| Formula | Space group | Case | Theory | Remark | Result | expt. |
|---|---|---|---|---|---|---|
| BaAg2Pd | Cmcm | +1.6% biaxial strain in the (100) plane, other dimensions held | DFT (r2SCAN) | - | electronic density of states near the Fermi level (within about 0.2 eV) 0.353 states/eV per atom; strain energy E_s 2.657 meV/atom; half-trace of the in-plane stress tensor (compression negative) 1.228 GPa | - |
| CsLi2AsO4 | I-42m, #121 | - | hybrid DFT (HSE06) | - | E_form -1.8 eV atom⁻¹ | - |
| CoNiAl4O8 | F-43m, #216 | - | LDA+U | not the ground state | electronic density of states near the Fermi level (within about 0.4 eV) 0.266 states/eV per atom; DOS spin polarization near E_F -100 %; maximum atom-resolved spin moment 2.574 μB | - |
| SbCl5 | P21/c | at 2 GPa | HISS | - | calculated lowest direct bandgap 3.578 eV; hole conductivity effective mass (directional harmonic mean) 2.015 m_0 | - |
| H8Mn3P2O12 | P2_1/c, #14 | - | hybrid DFT (HSE06) | not the ground state | maximum atom-resolved spin moment 4.455 μB | - |
| VCr2Mn3 | P4/mmm, #123 | - | DFT (r2SCAN) | - | electronic density of states near the Fermi level (within about 0.2 eV) 1.219 states/eV per atom | - |
| beta-PbO2 | P4_2/mnm, #136 | under biaxial strain of +0.5% in the (110) plane | DFT (PBEsol) | - | V/N 14 Å³/atom | unstrained PbO2 (P42/mnm): volume = 13.87 Å³/atom (diffraction) |
| Ca3MgZn3 | Imm2, #44 | - | DFT (r2SCAN) | - | mass density 3.116 g cm⁻³; nearest-neighbor distance averaged over all atoms 2.873 Å; a-axis length 4.025 Å; unit-cell edge length b 4.463 Å; c 20.21 Å; average Mg-site bond length (3 nearest neighbors) 2.761 Å | - |
| C2H6Mg | P2_1/c, #14 | - | DFT-LDA | - | electron band mass 0.45 m_0 | - |
| Pb2STe | R3m, #160 | 38% unlike-species pairs, R3m ordering | PET-OMAD-S (machine-learned potential) | - | E − E(R-3m order, 25% unlike pairs) -0.897 meV/atom | - |
| ScPS2Se2 | P1, #1 | - | evGW0@r2SCAN | - | calculated lowest direct bandgap 2.419 eV | - |
| BaCu3O4 | Cmmm, #65 | under uniaxial strain of -0.75% in the [100] direction | PET-OMat-S (machine-learned potential) | - | V/N 16 Å³/atom | unstrained BaCu3O4 (Cmmm): volume = 14.80 Å³/atom (diffraction) |
| SeO3 | P-421c | at 2 GPa | rev-vdW-DF2 | - | V/N 14 Å³/atom | SeO3 (P-421c) at ambient pressure: volume = 15.32 Å³/atom (diffraction) |
| Gd2CuO4 | I4/mmm | -0.8% uniaxial strain along [100] | DFT (PBEsol) | - | c 11.79 Å; mass density 8.393 g cm⁻³; nearest-neighbor distance averaged over all atoms 2.112 Å; minimum first-shell coordination distance d_min of Cu 1.914 Å; longest Cu–neighbour distance in the first coordination sphere 1.937 Å; mean ε_trans 0.264 % | unstrained Gd2CuO4 (tetragonal, I4/mmm): a = 3.89, c = 11.85 Å |
| UPtCu4 | F-43m, #216 | - | DFT (r2SCAN) | - | bulk modulus 180 GPa | - |
| TaRhNiZn | I-4m2, #119 | - | DFT (PBEsol) | doubtful: the average over energy may be far from the value at the Fermi level itself, and can even change the other way | electronic density of states near the Fermi level (within about 0.2 eV) 0.554 states/eV per atom; average band velocity magnitude at E_F 1.705 10⁵ m/s | - |